First-principles data

| Compound | Symmetry | System | experimental value | Functional | Remark | Result |
|---|---|---|---|---|---|---|
| Si<sub>4</sub>CGe<sub>3</sub> | #25 | Pb substituting for Si (site 8 of 8), 6.25% Pb doping | - | DFT-HSE06 | - | DOS within ~0.4 eV of E<sub>F</sub> 0.060 states/eV per atom |
| Al<sub>2</sub>Ga<sub>3</sub>NP<sub>4</sub> | #8 | - | - | DFT-PBEsol | - | frequency of the lowest Γ-point optical mode (negative values denote imaginary frequencies) 89.15 cm-1 |
| SnPb<sub>3</sub>SSe<sub>3</sub> | #25 | neutral interstitial S, 32-atom supercell, elemental reference states | - | DFT (LDA) | - | defect formation enthalpy ΔH<sub>f</sub> 1.32 eV |
| PtLa<sub>4</sub>SeS<sub>2</sub> | #10 | Br substituting for S (site 1 of 2), 1 of 8 replaced | - | DFT-PBEsol | - | substitution energy E<sub>sub</sub> 1.28 eV |
| CoPt2Ni3 | Cm | - | - | DFT (LDA) | - | calculated band gap 0.00 eV |
| Pb<sub>3</sub>MgS<sub>4</sub> (10-10) | #166 | 3.5 Å thick film | - | DFT-r2SCAN | - | electron affinity 4.02 eV |
| NiSiP2 | P3m1 | (11-20) surface, 5.2 Å film | - | DFT-PBEsol | - | workfunction 4.92 eV |
| Cu<sub>3</sub>Pd<sub>13</sub> | #38 | - | - | DFT-r2SCAN | - | lattice parameter a 7.689 Å; b-axis lattice constant 7.718 Å; lattice parameter c 7.735 Å |
| GaMg<sub>2</sub>PN<sub>4</sub> | #31 | - | - | DFT-PBEsol | - | E<sub>f</sub> -0.89 eV atom⁻¹ |
| AuSb<sub>4</sub>Te<sub>7</sub> | #164 | Bi substituting for Sb (site 2 of 2), 1 of 12 replaced | - | HSE06+D3(BJ) | - | substitution energy E<sub>sub</sub> -0.29 eV |
| calcium titanate-type Al<sub>2</sub>MgO<sub>4</sub> | - | Ag substituting for Mg, 1 of 10 replaced | - | evGW0@r²SCAN | - | calculated HOMO-LUMO energy gap ΔE<sub>HL</sub> 3.659 eV |
| InGa4AlP6 | Pmm2 | neutral Al-on-Ga antisite (site 4 of 4), 24-atom cell, from the pure elements | - | DFT-r2SCAN | - | defect formation enthalpy ΔH<sub>f</sub> -0.44 eV |
| NbTiCN | #187 | P substituting for C (next to 5 Nb), 8.33% P doping | - | r²SCAN+SOC | - | DOS within ~0.4 eV of E<sub>F</sub> 0.477 states/eV per atom |
| Ni<sub>5</sub>Ir | #38 | - | - | DFT-r2SCAN | - | net magnetic moment μ 0.75 μ_B/atom |
| AgZn4 | I4/mmm | (001) surface, 9.6 Å film | - | DFT-r2SCAN | - | surface energy 1.17 J/m² |
| SnIn<sub>3</sub>Au<sub>2</sub>Pd | #2 | - | - | DFT-PBEsol | - | atomic volume 21.8 Å³/atom |
| B<sub>13</sub>C<sub>2</sub> | #166 | N substituting for B (next to 5 B and 1 C), 1 of 52 replaced | - | BEEF-vdW | - | DOS within ~0.4 eV of E<sub>F</sub> 0.168 states/eV per atom |
| SnAl<sub>5</sub>CaBa<sub>4</sub> | #187 | - | - | DFT (LDA) | - | DOS within ~0.4 eV of E<sub>F</sub> 0.423 states/eV per atom |
| Cd<sub>2</sub>Cu<sub>2</sub>Ba<sub>2</sub>S<sub>5</sub> (100) | #12 | 6.6 Å thick film | bulk Cd2Cu2Ba2S5 (C2/m): band gap 2.21 eV (UV-vis diffuse reflectance) | HISS+SOC | - | calculated smallest direct gap 2.502 eV |
| AuLaS<sub>2</sub> | #51 | neutral antisite Au on the La sublattice, 32-atom supercell, elemental reference states | - | DFT-HSE06 | doubtful: it includes the strain energy of another functional's geometry | defect formation enthalpy ΔH<sub>f</sub> 8.26 eV |
| InPdTiZr (110) | #99 | 10.6 Å thick film | - | r²SCAN+SOC | - | workfunction 4.05 eV |
| BiRuPb<sub>2</sub>O<sub>6</sub> (001) | #14 | 8.3 Å thick film | - | DFT-HSE06 | not the ground state | ionization energy 5.16 eV |
| Ga<sub>2</sub>Ag<sub>3</sub>Au<sub>8</sub> | #65 | neutral antisite Ag on the Au sublattice (9-fold site), 26-atom host supercell | - | DFT-HSE06 | - | DOS within ~0.4 eV of E<sub>F</sub> 0.261 states/eV per atom |
| Bi<sub>2</sub>Te<sub>3</sub> | #62 | two-dimensional (2D) nanosheet, number of layers: 2 | bulk Bi2Te3 (R-3m): smallest direct gap 0.18 eV | TM | - | calculated smallest direct gap 1.053 eV |
| body-centered tetragonal In | - | - | - | DFT-r2SCAN | - | DOS within ~0.4 eV of E<sub>F</sub> 0.433 states/eV per atom |
| SnAuPd<sub>4</sub> | #12 | - | - | PET-OMAD-S (machine-learned potential) | - | frequency of the lowest Γ-point optical mode (negative values denote imaginary frequencies) 96.88 cm-1 |
| InPt<sub>2</sub>Sc<sub>3</sub> (101) | #123 | 12.6 Å thick film | - | DFT-PBEsol | - | surface energy 1.59 J/m² |
| HfZrCoNi | Amm2 | - | - | DFT-PBEsol | - | bulk modulus K 161 GPa |
| Tl2ReCl2Br4 | C2/m | (001) surface, 11.8 Å film | - | DFT-PBEsol | not the ground state | net magnetic moment μ 0.33 μ_B/atom |
| SnPd<sub>5</sub> | #155 | - | - | PET-MAD-S 1.6 (machine-learned potential) | - | modulus of rigidity (Hill average) 38.52 GPa; modulus of elasticity (Hill average) 106.5 GPa; elastic stiffness coefficient c<sub>11</sub> 213.1 GPa; elastic stiffness coefficient c<sub>12</sub> 132.2 GPa; elastic stiffness coefficient c<sub>13</sub> 107.2 GPa; elastic stiffness coefficient c<sub>33</sub> 232.9 GPa |
| Al<sub>6</sub>Ag<sub>2</sub>CuCo<sub>6</sub> | #69 | - | - | DFT-PBEsol | - | E<sub>f</sub> -0.22 eV atom⁻¹ |
| NbTiCAs | #164 | neutral antisite C on the As sublattice, 32-atom supercell, elemental reference states | - | optB88-vdW | doubtful: it includes the strain energy of another functional's geometry | defect formation enthalpy ΔH<sub>f</sub> 2.20 eV |